Computed values

Na3NbO8 [I-42m], -1% biaxial strain in the (001) plane by PBE -> calculated min. direct gap 2.839 eV
Bi3AsO7 [P-1], +1% biaxial strain in the (001) plane by PBE0@PBE -> calculated min. direct gap 4.179 eV
Mg2ZnCl6 [C2/m], +2% biaxial strain in the (100) plane by HSE06@PBE -> calculated min. direct gap 6.131 eV
cubic perovskite AlBiO3 by HSE06@PBE -> calculated min. direct gap 3.042 eV
Cd5S4Se [Cm] by HSE06@PBE -> calculated min. direct gap 1.744 eV
cubic indium phosphide [F-43m] by HSE06 -> calculated min. direct gap 1.286 eV [expt.: band gap = 1.34 eV (zinc blende, 300 K)]
lanthanum scandate [P3m1] by B3LYP -> calculated min. direct gap 5.545 eV [expt.: LaScO3 (Pnma): band gap = 6.0 eV (onset of optical conductivity)]
MgZn3O4 [P3m1], +1% biaxial strain in the (0001) plane by PBEsol -> calculated min. direct gap 1.150 eV [expt.: Mg0.25Zn0.75O (alloy, wurtzite, P63mc): band gap = 3.8 eV (film, 300 K, optical absorption)]
magnesium metagermanate [R-3], on the lattice of MgSnO3 by PBE -> calculated min. direct gap 2.202 eV [expt.: unstrained MgGeO3 (Pbca): optical gap = 5.68 eV (polycrystal, 295 K, diffuse reflectance)]
AgLaO2 [R-3m], +2% uniaxial strain along [0001], other dimensions held by HSE06@PBE -> calculated min. direct gap 4.586 eV
GeIn2O7Si [Cm], +3% biaxial strain in the (001) plane by GW (G0W0 from PBE) -> calculated min. direct gap 3.988 eV
Br4K6O [R-3c] by HSE06+D3(BJ) -> calculated min. direct gap 2.851 eV
ordered Hf0.25Zr0.75O2 [P-42m] by RPBE -> calculated min. direct gap 4.293 eV
PbTiO3 [R3m], on the lattice of BaTiO3 by LDA (VWN) -> calculated min. direct gap 2.425 eV
cubic strontium titanate [Pm-3m] by B3LYP -> calculated min. direct gap 4.036 eV [expt.: smallest direct gap = 3.75 eV (cubic perovskite)]
Sr2ZrSnO6 [I4/m] by r²SCAN -> calculated min. direct gap 4.804 eV
Al3CuGa2O8 [Cm], +2.25% shear strain between [001] and [010] by PBEsol (remark: doubtful: the gap is so narrow that the bands may be crossed or inverted) -> calculated min. direct gap 0.067 eV
zinc silicon nitride [P3m1], +1.5% biaxial strain in the (0001) plane, other dimensions held by GW (G0W0 from PBE) -> calculated min. direct gap 1.757 eV
Ga2S2Te [I41md], +1.2% biaxial strain in the (001) plane by PBEsol -> calculated min. direct gap 2.167 eV
KLaO6Ti2 [Pmm2] by LDA -> calculated min. direct gap 2.409 eV
HfTiS4 [P-3m1], +2% biaxial strain in the (0001) plane, other dimensions held by PBE -> calculated min. direct gap 0.273 eV
Al2As5Ga4P [Cm] by PBE0@PBE -> calculated min. direct gap 2.430 eV
cubic perovskite rubidium tin iodide by HSE06 -> calculated min. direct gap 0.683 eV
Al2GaN4Y [P-42m] by LDA -> calculated min. direct gap 2.735 eV